First-principles data

cubic K2SnCl6
functional: PBE
volume per atom: 29.5 Å^3/atom
expt.: volume = 27.64 Å³/atom (diffraction)

La2Au2GeIn (space group P3m1), +1% uniaxial strain along [1-100]
functional: PBE
volume per atom: 25.5 Å^3/atom

SnGe (space group F-43m), at 4 GPa
functional: GFN1-xTB (tight binding)
volume per atom: 26.8 Å^3/atom

NbAg (space group Pmma)
functional: r2SCAN
volume per atom: 17.4 Å^3/atom

In3AlAs4 (space group R3m)
functional: PBE
volume per atom: 28.2 Å^3/atom

Bi2FeAlO6 (space group R3)
functional: PBE
remark: not the ground state
volume per atom: 12.3 Å^3/atom

Mg2CdZn2O5 (space group Cm), R3m ordered phase, 40% dissimilar pairs
functional: SevenNet-l3i5 (machine-learned potential)
volume per atom: 13.2 Å^3/atom

SnGeSi4 (space group P3m1), -0.75% uniaxial deformation along [1-100]
functional: LDA
volume per atom: 21.8 Å^3/atom

rutile (TiO2), -1% uniaxial deformation along [001]
functional: GFN1-xTB (tight binding)
volume per atom: 9.2 Å^3/atom
expt.: unstrained TiO2 (P42/mnm): volume = 10.41 Å³/atom (diffraction)

LiC (space group Immm), +4.5% biaxial strain parallel to (001)
functional: SCAN
volume per atom: 12.5 Å^3/atom
expt.: unstrained LiC (Immm): volume = 11.99 Å³/atom (diffraction)

GaBNP (space group P-6m2)
functional: RPBE+D3
volume per atom: 15.5 Å^3/atom

CdZn3O4 (space group Amm2)
functional: PBEsol
volume per atom: 12.9 Å^3/atom

CdMnSe2 (space group I41/amd)
functional: SevenNet-0 (machine-learned potential)
volume per atom: 21.9 Å^3/atom

BaAg2S2 (space group P-3m1)
functional: PBE
volume per atom: 24.3 Å^3/atom
expt.: volume = 23.97 Å³/atom (diffraction)

Sc5BN6 (space group P3m1)
functional: r2SCAN
volume per atom: 13.2 Å^3/atom

Ta4CBr (space group P4mm)
functional: PBE
volume per atom: 17.3 Å^3/atom

Ag3SnP7 (space group P21/m)
functional: LDA
volume per atom: 19.0 Å^3/atom
expt.: volume = 19.82 Å³/atom (diffraction)

NbTa3Si4 (space group Pmmm)
functional: PET-OMat-S (machine-learned potential)
volume per atom: 15.9 Å^3/atom

Mo3P (space group I-42m)
functional: PBEsol
volume per atom: 14.2 Å^3/atom
expt.: volume = 14.46 Å³/atom (173 K, diffraction)

LiCdH2 (space group P4/mmm), at 10 GPa
functional: r2SCAN+D3(BJ)
volume per atom: 9.9 Å^3/atom

Fe5SiC (space group Cmcm)
functional: PBE
volume per atom: 10.4 Å^3/atom

WMoSe2Te2 (space group P-6m2), -2.4% biaxial strain parallel to (0001)
functional: LDA
volume per atom: 20.7 Å^3/atom

InGaN2 (space group Cm), +2.4% biaxial strain parallel to (010)
functional: PBEsol
volume per atom: 13.7 Å^3/atom

HfNbN2 (space group P-1)
functional: PBEsol
volume per atom: 11.0 Å^3/atom